HSE06 hybrid DFT predicts that Rb2ZrCl6 (I4/m) has a volume of 31.5 Å³ per atom. Measurements on Rb2ZrCl6 (Fm-3m) find a volume of 29.29 Å³/atom (diffraction).
DFT (PBEsol) predicts that K4Cu2SbBi (Amm2) has a volume of 32.2 Å³ per atom.
DFT (PBEsol) predicts that CoIn2 (Fddd) has a volume of 17.7 Å³ per atom. As measured, it has a volume of 18.46 Å³/atom (diffraction).
HSE06 hybrid DFT predicts that BiNbO4 (I41/a) has a volume of 13.4 Å³ per atom. In the lab, BiNbO4 (P-1) shows a volume of 13.55 Å³/atom (diffraction).
r2SCAN meta-GGA gives LiZr2N3 (P-3m1) a volume of 11.9 Å³ per atom.
DFT (PBEsol) predicts that Ti8C6SbAs (P2/m) has a volume of 11.9 Å³ per atom.
r2SCAN meta-GGA predicts that Au2Ga2Sn (P63/mmc) has a volume of 20.4 Å³ per atom.
SevenNet-0 (machine-learned potential) predicts that HfMnAu4 (P4/mmm) has a volume of 18.0 Å³ per atom.
r2SCAN meta-GGA predicts that La2CuAl6Si4 (R-3m) has a volume of 20.3 Å³ per atom.
DFT (PBEsol) predicts that MgLa2MnO6 (R-3) has a volume of 11.4 Å³ per atom.
PET-OMat-S (machine-learned potential) gives NbSnS3Se (Ima2) a volume of 25.1 Å³ per atom.
HSE06 hybrid DFT gives Ba5Se2S2Te (Immm) a volume of 36.4 Å³ per atom.